DFT results

HSE06 predicts that Bi2Ge3O9 (P63/m) has a theoretical bandgap energy of 4.5 eV.
G0W0 with spin-orbit coupling predicts that scandium hafnium sulfide (Sc4Hf3S12) (C2/m) has a theoretical bandgap energy of 2.5 eV.
HSE06 predicts that PtTcP8F24 (P-43m) has a theoretical bandgap energy of 2.3 eV.
HSE06 predicts that ScGaO3 (R3c) has a theoretical bandgap energy of 5.7 eV.
HSE06 gives brucite (magnesium dihydroxide) a theoretical bandgap energy of 6.3 eV.
r²SCAN0 gives Mg8UO4(SO4)7 (Cmm2) a theoretical bandgap energy of 5.5 eV.
HSEsol predicts that indium tin fluoride (InSnF5) (C2/c) has a theoretical bandgap energy of 4.3 eV.
r2SCAN gives zinc beryllium sulfide (ZnBeS2) (F-43m) a theoretical bandgap energy of 3.1 eV.
HSE06 predicts that lead zirconium oxide (PbZrO4) (I41/a) has a theoretical bandgap energy of 3.0 eV.
HSE06 gives CaLaLuO2F4 (P3m1) a theoretical bandgap energy of 6.3 eV.
HSE06 gives silver beryllium tin selenide (Ag2BeSnSe4) (I-4) a theoretical bandgap energy of 1.4 eV.
r²SCAN+rVV10 predicts that lanthanum gold bismuth antimonide (La5Au2Bi3Sb2) (P-3m1) has a theoretical bandgap energy of 0.0 eV.
r²SCANh predicts that barium cerium titanium nitride (BaCeTiN3) (P21/c) has a theoretical bandgap energy of 1.4 eV.
HSE06 predicts that orthorhombic copper germanate has a theoretical bandgap energy of 3.9 eV. As measured, it has an optical gap of 3.5 eV (roughly, at an unstated temperature, from the absorption edge).
r2SCAN gives the Ta-Co compound TaCo5 (Pmmn) a theoretical bandgap energy of 0.0 eV.
HSE06 predicts that La5O2NS4 (C2/m) has a theoretical bandgap energy of 2.3 eV.